Computed values

## GdCdGa in P-62m, no. 189
r²SCAN results
bulk modulus: 72 GPa

## AcThPS3 in P21/m, no. 11
r²SCAN results
bulk modulus: 85 GPa

## BaHgPb in P63mc, no. 186
r²SCAN results
bulk modulus: 27 GPa

## TaNiAl in Pnma
r²SCAN results
bulk modulus: 191 GPa

## CrMn2C2 in Pnma
GGA-PBE results
bulk modulus: 302 GPa

## YPt2B in P6222, no. 180
GGA-PBE results
bulk modulus: 160 GPa

## CrMnB8 in P21212, no. 18
GGA-PBE results
bulk modulus: 271 GPa

## Mo3Te4 in R-3
r²SCAN results
bulk modulus: 37 GPa

## HfTi2Mo2 in I4/mmm
GGA-PBE results
bulk modulus: 142 GPa

## PbZnF6 in R-3, no. 148
r2SCAN+rVV10 results
bulk modulus: 37 GPa

## CaRh2Si2 in I4/mmm
r²SCAN results
bulk modulus: 131 GPa

## Mg2B2O5 in P-1, no. 2
r2SCAN+rVV10 results
bulk modulus: 132 GPa

## YbAl2 in Fd-3m
r²SCAN results
bulk modulus: 71 GPa
lab value: bulk modulus 46.7 GPa (290 K)

## NiAl2GeO6 in R3
r2SCAN+U results
bulk modulus: 239 GPa

## MgSnO3 in R3c
GGA-PBE results
bulk modulus: 152 GPa

## ordered Zr0.5Ti0.5O2 in P2/c, no. 13
GGA-PBE results
bulk modulus: 147 GPa
lab value: Zr0.5Ti0.5O2 (columbite-type (alpha-PbO2), disordered cations, Pbcn): bulk modulus 144 GPa (ceramic, 300 K, high-pressure x-ray diffraction)

## Zr3O4S2 in I4/mmm, no. 139
r²SCAN results
bulk modulus: 199 GPa

## LiEuSb in P63/mmc, no. 194
r²SCAN results
bulk modulus: 35 GPa

## CsTl2F6 in Fm-3m, no. 225, NM calculation
r²SCAN results
bulk modulus: 64 GPa

## BaReO4Cl in Pmn21, no. 31
r2SCAN+rVV10 results
bulk modulus: 44 GPa

## cubic VC
GGA-PBE results
bulk modulus: 308 GPa

## Ba4MgO5 in P4/nmm, no. 129
r²SCAN results
bulk modulus: 83 GPa

## Rb2TeI6 in Fm-3m
r2SCAN+rVV10 results
bulk modulus: 15 GPa

## chalcopyrite CuAlS2
r2SCAN+rVV10 results
bulk modulus: 91 GPa
lab value: bulk modulus 94 GPa (chalcopyrite)

## CaZnSi in P63/mmc, no. 194, NM calculation
r²SCAN results
bulk modulus: 60 GPa

## KPt2AlO6 in P-31m, no. 162
r2SCAN+rVV10 results
bulk modulus: 68 GPa

## BaAlReO6 in P312, no. 149, NM calculation
r²SCAN results
bulk modulus: 100 GPa

## Ni3Pt3Ge2Si in P-62m, no. 189, NM calculation
r²SCAN results
bulk modulus: 204 GPa

## Mo3BC in Cmcm, no. 63
r²SCAN results
bulk modulus: 314 GPa

## SrCo3(P2O7)2 in P21/c, no. 14
r2SCAN+U results
bulk modulus: 98 GPa

## AlHSiO4 in P2/m, no. 10
GGA-PBE results
bulk modulus: 233 GPa

## CsSiIO6 in P312, no. 149
r2SCAN+rVV10 results
bulk modulus: 72 GPa